Calculations on NiMg2SO3 (Amm2, no. 38) with hybrid DFT (HSE06) yield a theoretical band gap Eg of 1.4 eV.
With hybrid DFT (HSE06), we obtain for the (110) surface of Ti3Ta2Ru4Co (P4mm) (4.3 Å film) a theoretical band gap Eg of 0.0 eV.
With DD-PBE0, we obtain for calcium peroxide (CaO2) (Pa-3, no. 205) a theoretical band gap Eg of 7.2 eV.
Calculations on an atomically thin sheet of aluminum selenide (Al2Se3) (P3m1, no. 156) (3 layers) with HSE06+D3(BJ) yield a theoretical band gap Eg of 0.0 eV. As measured, bulk Al2Se3 (wurtzite, P63mc) has a band gap of 3.1 eV (298 K).
Calculations on a (100)-oriented film of barium cadmium bismuth fluoride BaCdBiF (about 9 Å thick (on the ordered crystal's own axes), with Sb for the outermost Bi) with HISS yield a theoretical band gap Eg of 1.3 eV.
Calculations on the Ni3AsS(110) surface (Pmc2_1, no. 26) (9.5 Å film) with DFT (r2SCAN) yield a theoretical band gap Eg of 0.0 eV.
Calculations on ordered Ba0.5Sr3.5PbTe5 (Amm2, no. 38) with DFT (r2SCAN) yield a theoretical band gap Eg of 1.7 eV.
Calculations on the (101) surface of LiBiF4 (I41/a) (9.6 Å film) with hybrid DFT (HSE06) yield a theoretical band gap Eg of 6.4 eV.
With HISS, we obtain for Zn3STe2 (Imm2, no. 44) a theoretical band gap Eg of 2.4 eV.
Calculations on the (100) face of strontium palladium silicide SrPd2Si2 (I4/mmm, no. 139) (6.4 Å film) with HSEsol yield a theoretical band gap Eg of 0.0 eV.
With HSE03, we obtain for the (001) surface of CaPdIn2 (Cmcm) (15.5 Å film) a theoretical band gap Eg of 0.0 eV.
With DFT-LDA, we obtain for a (100)-oriented film of BaMgIn3 intermetallic (about 7 Å thick, with Ga for the outermost In) a theoretical band gap Eg of 0.0 eV.
Calculations on Ag8In2Sn intermetallic (C2/m, no. 12) with hybrid DFT (HSE06) yield a theoretical band gap Eg of 0.0 eV.
Calculations on In5AlP6 (Pm) with DFT (PBEsol) yield a theoretical band gap Eg of 0.9 eV.
Calculations on the (100) face of ScRuPtSn intermetallic (I-4m2, no. 119) (10.7 Å film) with HISS yield a theoretical band gap Eg of 0.0 eV.
With DFT-LDA, we obtain for the (101) face of Y3ScAg2 intermetallic (P4/mmm, no. 123) (6.8 Å film) a theoretical band gap Eg of 0.0 eV.
Calculations on the (100) face of hafnium monoboride (HfB) (Cmcm, no. 63) (10.5 Å film) with DFT (r2SCAN) yield a theoretical band gap Eg of 0.0 eV. In the lab, bulk HfB (phase not stated) shows a band gap of 0 eV (a metal, no gap).
Calculations on the (100) face of VCr2Mn intermetallic (I4/mmm, no. 139) (8.0 Å film) with r2SCAN-L yield a theoretical band gap Eg of 0.0 eV.
Calculations on the In3SbS6(010) surface (P2_1/m, no. 11) (3.8 Å film) with hybrid DFT (HSE06) yield a theoretical band gap Eg of 2.9 eV.
With hybrid DFT (HSE06), we obtain for ScMnPb intermetallic (P4/nmm, no. 129) a theoretical band gap Eg of 0.0 eV.
Calculations on the (101) surface of RuAl2 (I4/mmm) (14.6 Å film) with hybrid DFT (HSE06) yield a theoretical band gap Eg of 0.0 eV. In the lab, bulk RuAl2 (Fddd) shows a band gap of 0.3 eV (polycrystal, 95% dense, Arrhenius fit of resistivity above 500 K).
With BEEF-vdW, we obtain for RuPtAgAl6 intermetallic (P4mm, no. 99) a theoretical band gap Eg of 0.0 eV.
With hybrid DFT (HSE06), we obtain for the (110) face of Pd7In3 intermetallic (C2/m, no. 12) (7.8 Å film) a theoretical band gap Eg of 0.0 eV.
With hybrid DFT (HSE06), we obtain for the FeSbSe(010) surface (P2_1/c, no. 14) (12.1 Å film) a theoretical band gap Eg of 0.5 eV.
With WC, we obtain for AlSiCN (P3m1, no. 156) a theoretical band gap Eg of 3.3 eV.
Calculations on the (110) surface of CaLa4Ag5 (P4/mmm) (10.5 Å film) with HISS yield a theoretical band gap Eg of 0.0 eV.
Calculations on the ordered Ga0.2Al0.8P0.4Sb0.6(010) surface (Cm, no. 8) (6.2 Å film) with DFT (r2SCAN) yield a theoretical band gap Eg of 0.4 eV.
With HSE12, we obtain for the magnesium hafnium antimonide MgHfSb (P4/nmm, no. 129) a theoretical band gap Eg of 0.0 eV.
With DFT (r2SCAN), we obtain for the Sc2SiSe(110) surface (Cmcm, no. 63) (7.6 Å film) a theoretical band gap Eg of 0.0 eV.
With EV93, we obtain for the (100) face of cerium rhodium germanide CeRh2Ge2 (I4/mmm, no. 139) (8.2 Å film) a theoretical band gap Eg of 0.0 eV.
With hybrid DFT (HSE06), we obtain for a (100) film of Ta2WMo6 (about 12 Å thick (on the ordered crystal's own axes), with Nb for the outermost Mo) a theoretical band gap Eg of 0.0 eV.
Calculations on VCr3Fe10 intermetallic (Amm2, no. 38) with DFT (PBEsol) yield a theoretical band gap Eg of 0.0 eV.